Task: estimate the DFT (PBEsol) result for NiCuAl (P3m1).
Answer: energy of formation -0.14 eV per atom

Task: estimate the DFT (PBE) result for WTeReS9 (P3m1) (remark: doubtful: it includes the strain energy of another functional's geometry).
Answer: energy of formation 0.18 eV per atom

Task: estimate the PBE+D3(BJ) result for TaWSe2Te2 (P3m1).
Answer: energy of formation -0.42 eV per atom

Q: What does PET-MAD-S 1.6 (machine-learned potential) give for ordered In0.5Ga0.5S (P4/mmm)?
A: The energy of formation is -0.50 eV per atom.

Task: estimate the DFT (PBE) result for NbAlO4 (Pmma).
Answer: energy of formation -2.74 eV per atom

Q: What does PBE+D3(BJ) give for PbCdLi2 (F-43m)?
A: The energy of formation is -0.26 eV per atom.

Task: estimate the DFT (PBE) result for BaMgCd2O4 (P4/mmm).
Answer: energy of formation -1.38 eV per atom

Q: What does LAK give for SnGe4SeTe4 (R3m) (remark: doubtful: it includes the strain energy of another functional's geometry)?
A: The energy of formation is 0.01 eV per atom.

Q: What does DFT (LDA) give for Sc8Se3Te (P3m1)?
A: The energy of formation is -0.98 eV per atom.

In experiments on NiSi2 (Fm-3m), the formation enthalpy is -87 kJ/mol.
Q: What does PET-OMat-S (machine-learned potential) give for NiSi2 (I4/mcm)?
A: The energy of formation is -0.23 eV per atom.

Q: What does DFT (r2SCAN) give for ordered HgS0.2Te0.8 (R3m)?
A: The energy of formation is -0.17 eV per atom.

As measured, Sr5Si3 (I4/mcm) has a formation enthalpy of -350 kJ/mol (powder, 298 K, Knudsen effusion mass spectrometry and weight loss).
Task: estimate the DFT (r2SCAN) result for Sr5Si3 (I4/mcm) (remark: doubtful: it includes the strain energy of another functional's geometry).
Answer: energy of formation -0.48 eV per atom

Task: estimate the PET-OMat-S (machine-learned potential) result for ZnTl2Cl4 (P2_1).
Answer: energy of formation -1.28 eV per atom

Task: estimate the DFT (PBEsol) result for Ge5C7 (Pmm2).
Answer: energy of formation 0.83 eV per atom

Q: What does rev-vdW-DF2 give for Zn4MgCaAs4 (P2/m) (remark: doubtful: it includes the strain energy of another functional's geometry)?
A: The energy of formation is -0.48 eV per atom.

Q: What does r2SCAN+rVV10 give for H4AlNF4 (I4/mcm) (remark: doubtful: it includes the strain energy of another functional's geometry)?
A: The energy of formation is -2.17 eV per atom.

Task: estimate the DFT (PBEsol) result for Ba2NiWO6 (Fm-3m).
Answer: energy of formation -2.41 eV per atom

Task: estimate the DFT (PBE) result for ZrGeO4 (P-4m2).
Answer: energy of formation -2.29 eV per atom

In the lab, InN (P63mc) shows a formation enthalpy of -4.8 kcal/mol (298 K).
Q: What does DFT (PBE) give for wurtzite InN (P63mc)?
A: The energy of formation is 0.10 eV per atom.

Task: estimate the DFT (PBEsol) result for Al8MoTi3 (Imm2).
Answer: energy of formation -0.37 eV per atom

Q: What does DFT (r2SCAN) give for CdSnMgO3 (P4mm) (remark: doubtful: it includes the strain energy of another functional's geometry)?
A: The energy of formation is -1.60 eV per atom.

Q: What does DFT (PBE) give for an ultrathin sheet of ScSb3Se2Te4?
A: The energy of formation is -0.48 eV per atom.

Q: What does DFT (PBE) give for Sc2Lu2Si3 (P-6m2) (remark: doubtful: the cell isn't fully relaxed)?
A: The energy of formation is -0.35 eV per atom.

Q: What does SCAN give for ZnPbSe2 (P4mm) (remark: doubtful: it includes the strain energy of another functional's geometry)?
A: The energy of formation is -0.31 eV per atom.

Task: estimate the RPBE result for PtNi2Co2Si3 (Pm).
Answer: energy of formation -0.25 eV per atom

Q: What does MACE-MPA-0 (machine-learned potential) give for AuTi3C (Pm-3m)?
A: The energy of formation is -0.61 eV per atom.

Q: What does DFT (PBE) give for Ni3Ti3Ge2Si (P-6)?
A: The energy of formation is -0.70 eV per atom.

Task: estimate the DFT (PBEsol) result for Fe2LaBaO6 (Fm-3m) (magnetic ordering: ferromagnetic).
Answer: energy of formation -2.23 eV per atom

Task: estimate the DFT (LDA) result for TiWPtCu (P4mm) (remark: doubtful: it includes the strain energy of another functional's geometry).
Answer: energy of formation -0.18 eV per atom

Experiment gives ZrSrO3 (Pnma) a formation enthalpy of -1767.3 kJ/mol (298 K).
Task: estimate the DFT (PBEsol) result for cubic ZrSrO3.
Answer: energy of formation -3.35 eV per atom

Q: What does SevenNet-l3i5 (machine-learned potential) give for Zr2CN (C2/c)?
A: The energy of formation is -1.34 eV per atom.

Task: estimate the DFT (PBEsol) result for MnHfSr2O6 (P4/mmm) (remark: not the ground state; doubtful: it includes the strain energy of another functional's geometry).
Answer: energy of formation -3.00 eV per atom